PBEsol gives a (10-10)-oriented surface of silver subfluoride in P-3m1 (12.5 Å thick film) a calculated electronic band gap of 0.0 eV. Measurements on bulk Ag2F (hexagonal, P-3m1) find a band gap of 0 eV (a metal, no gap).
PBEsol gives a (110)-oriented surface of chalcopyrite GaInP2 (8.0 Å thick film) an electron affinity (EA) of 4.1 eV.
HSE06@PBE predicts that neutral antisite Si on the Ge sublattice (Si_Ge) in SnGe2Si3N8 in C2 (supercell of 28 atoms) has a calculated largest Eg near the Fermi energy of 3.838 eV and a calculated energy gap between occupied and unoccupied states of 3.838 eV.
BLYP predicts that Si5C4Ge in P1 has a near-Fermi-level density of states (DOS, window half-width ≈ 0.4 eV) of 0.101 states/eV per atom.
SevenNet-0 (machine-learned potential) predicts that a neutral In monovacancy (V_In) (3-fold site) in In2CTe in R3m (28-atom supercell, -1% in-plane biaxial strain, (0001)-oriented in the ordered crystal's frame, pure-element reservoirs) has an E_form of 3.1 eV.
LDA gives Ni2PtSi3 in P-4m2 an average volume per atom of 13 A^3/atom.
r2SCAN+D3(BJ)-ATM gives NbTaY2O8 in C2 an average high-frequency dielectric constant of 4.397 and an orientationally averaged refractive index in the long-wavelength limit of 2.097.
vdW-DF2 gives the (101) surface of CuO in P42/mmc (10.1 Å film) a calculated electronic band gap of 0.0 eV.
PBE+D3(BJ) predicts that a neutral Sb-on-Ga antisite (next to 2 As and 2 Sb) in Ga3As2Sb in Cm (30-atom cell) has a total spin magnetic moment of the cell of 0.040 μB and a largest on-site spin moment of 0.009 μB.
LDA gives titanium ditelluride in C2/m an average volume per atom of 25 A^3/atom. When TiTe2 (P-3m1) is measured, the volume is 26.76 Å³/atom (diffraction).
r2SCAN predicts that C substituting for N (site 1 of 5) in Sc5Al3N8 in P-6m2 (12.5% C) has a total spin magnetic moment of the cell of 1 μB and a largest on-site spin moment of 0.356 μB.
SevenNet-0 (machine-learned potential) gives Zn at the Ni position (Zn_Ni) (site 5 of 8) in Ni8GeSi3 in Pm (on 1 of 16 sublattice sites) a substitutional energy of 0.8 eV.
LDA predicts that a (111) film of Co3Ti (thickness: approx. 8 Å) has a magnetic moment per atom of 0.6 Bohr magnetons per atom.
r2SCAN gives Ga3AlSr4Si4H4 in P3m1 a mh* (harmonic average over directions) of 0.786 m0 and a ΔE_mix vs. P3m1 SrAlSiH and P3m1 SrGaSiH of 1.569 meV atom⁻¹.
HSE06@PBE predicts that Sn2HfS6 in C2/m has a calculated electronic band gap of 1.4 eV.
PBEsol predicts that Cu4Co in C2/m has a near-Fermi-level density of states (DOS, window half-width ≈ 0.2 eV) of 0.729 states/eV per atom, a DOS spin polarization near EF of -52.50 % and a largest on-site spin moment of 1.373 μB.
WC predicts that Ga at the Ti position (Ga_Ti) in vacancy-ordered double perovskite rubidium hexachlorotitanate in Fm-3m (on 1 of 4 sublattice sites) (remark: doubtful) has a total spin magnetic moment of the cell of 0.500 μB and a largest on-site spin moment of 0.027 μB.
WC gives InSc5N6 in P2/m a calculated largest Eg near the Fermi energy of 0.496 eV and a calculated energy gap between occupied and unoccupied states of 0.496 eV.
PET-OMat-S (machine-learned potential) gives a (110)-oriented surface of NiCoFe2 in P4/mmm (8.2 Å thick film) a surface energy γ of 2.0 J m⁻².
PBE gives In4AsP3 in Cm a ΔE_mix vs. P63mc InP and P63mc InAs of 5.326 meV atom⁻¹.
r2SCAN+rVV10 gives a (11-20)-oriented surface of WTiC2 in R-3m (6.0 Å thick film) a near-Fermi-level density of states (DOS, window half-width ≈ 0.2 eV) of 0.393 states/eV per atom.
PBEsol gives the (0001) surface of D019 YAl3 in P63/mmc (9.1 Å film) an average nearest-neighbour interatomic distance of 2.836 angstrom, a distance between the top and bottom atomic planes of the slab of 6.927 angstrom and a minimum distance between any two atoms of 2.744 angstrom.
PBEsol predicts that a (010)-oriented surface of MoW3Si8 in Cmmm (3.9 Å thick film) has an electron work function of 4.5 eV.
r2SCAN+D3(BJ) gives Bi2Sb2Se3Te3 in Cm an a-axis lattice constant of 7.293 angstrom, a lattice constant b of 4.210 angstrom and a c of 20.25 angstrom.